Simulation summary

| formula | space group | lab value | theory | result |
|---|---|---|---|---|
| pre-perovskite lead titanium oxide | - | volume = 14.65 Å³/atom (293 K, diffraction) | GGA-PBEsol | volume 14.5 A^3/atom |
| TaNi7 | C2/m | - | PBEsol+SOC | calculated band gap E$_g$ 0.00 eV |